Compound & Symmetry & Case & Theory & Remark & Result & expt. \\
\hline
PbCsF3 & Amm2 & - & vdW-DF-cx & - & energy relative to the Pm-3m structure -8.76 meV/atom & - \\
SnGeSi2O8 & Cmm2 & - & rigid-ion Morse (force field) & - & lowest optical phonon at the zone centre (negative if imaginary) -47.87 cm⁻¹ & - \\
SnTaBa2O6 & P4/mmm & +1.2% biaxial strain in the (001) plane & SevenNet-l3i5 (machine-learned potential) & - & volume 15 Å³ per atom & - \\
ordered MoS1.5Te0.5 & P3m1 & +1% uniaxial strain along [11-20], other dimensions held & GLLB-SC & - & theoretical band gap 0.2 eV & - \\
ordered PbS0.25Se0.75 & P4/mmm & - & DFT-r2SCAN & - & volume 29 Å³ per atom & - \\
ordered Cd0.5Zn0.5Te & P3m1 & - & DFT-PBEsol & - & volume 31 Å³ per atom & - \\
PbSi4CGe4 & Imm2 & +1% biaxial strain in the (001) plane & DFT (LDA) & - & energy relative to the unstrained cell 1.690 meV/atom; mean in-plane stress, positive in tension 1.275 GPa & - \\
Mo2Nb & P-3m1 & - & DFT-PBEsol & - & density of states within about 0.2 eV of the Fermi level 0.522 states/eV per atom; mean Fermi velocity 8.088 10⁵ m/s; shear modulus (Hill average) 102.6 GPa; Young's modulus (Hill average) 270.5 GPa; elastic constant C11 378.4 GPa; elastic constant C12 173.8 GPa & - \\
AlGa2LuS6 & R3 & +4.5% biaxial strain in the (0001) plane & rev-vdW-DF2 & - & theoretical smallest direct gap 0.892 eV & - \\
Sb & Pm-3m & at 1.5 GPa & DFT-r2SCAN & doubtful: the k-mesh, or the interpolation on it, may be too coarse & volume 29 Å³ per atom & Sb (Pm-3m) at ambient pressure: volume = 31.55 Å³/atom (diffraction) \\
V3GeS4O & P-6m2 & - & DFT-PBE & - & density of states within about 0.2 eV of the Fermi level 0.598 states/eV per atom; spin polarisation near the Fermi level 74.74 %; largest spin moment on one atom 1.967 μB & - \\
In4Ta3Zr3 & Amm2 & - & PET-OMat-S (machine-learned potential) & - & bulk modulus 117 GPa & - \\
VTiO4 & I-4m2 & started as Imm2 & DFT (LDA) & doubtful: it includes the strain energy of another functional's geometry & energy of formation -3.1 eV per atom & - \\
Fe2PBr & R-3m & at 9 GPa & PET-OMat-S (machine-learned potential) & - & volume 14 Å³ per atom & - \\
orthorhombic BaH2 & - & - & DFT-PBEsol & without LO-TO splitting & top optical phonon 969 cm⁻¹ & - \\
CrGeTe3 & - & sheet, -2.4% biaxial strain in its plane & DFT-PBEsol & doubtful: the k-mesh, or the interpolation on it, may be too coarse & mean distance to the nearest neighbour 2.575 Å; shortest distance from Te to its first shell of neighbours 2.589 Å & - \\
Fe2SnAgF9 & C2/c & - & PBE+U & - & lattice constant a 7.727 Å; lattice constant b 12.62 Å; lattice constant c 7.689 Å; β of the conventional cell 96.30 ° & - \\
ordered TlCl0.5Br0.5 & Amm2 & - & DFT-PBE & - & volume 35 Å³ per atom & - \\
LiInO2 & I41/amd & -1.2% biaxial strain in the (001) plane & DFT-PBE & without LO-TO splitting & top optical phonon 564 cm⁻¹ & - \\
ordered W0.75Mo0.25SSe & Pmm2 & +1% biaxial strain in the (010) plane & GFN1-xTB (tight binding) & - & volume 18 Å³ per atom & - \\
Au & Fm-3m & - & EAM (force field) & - & longitudinal speed of sound in a polycrystal 3.379 km/s; transverse speed of sound in a polycrystal 1.258 km/s; elastic Debye temperature 165.9 K & longitudinal speed of sound = 3.24 km/s (approximate), transverse speed of sound = 1200 m/s (293 K, hard-drawn), Debye temperature = 165 K (fcc) \\
ordered Ge1.5Si1.5N4 & Pm & +1.2% biaxial strain in the (100) plane & HSE06@PBE & - & theoretical smallest direct gap 4.395 eV & - \\
Sn2GeSiO8 & Pmmm & - & DFT-PBE & - & lattice constant a 3.032 Å; lattice constant b 6.540 Å; lattice constant c 6.559 Å; density 5.952 g/cm³; mean distance to the nearest neighbour 1.938 Å; shortest distance from Si to its first shell of neighbours 1.895 Å & - \\
ordered Mg0.4Cd0.2Zn0.4O & R3m & - & MACE-MPA-0 (machine-learned potential) & - & shear modulus (Hill average) 36.88 GPa; Young's modulus (Hill average) 99.36 GPa; elastic constant C11 169.3 GPa; elastic constant C12 77.62 GPa; elastic constant C13 70.13 GPa; elastic constant C33 201.2 GPa & - \\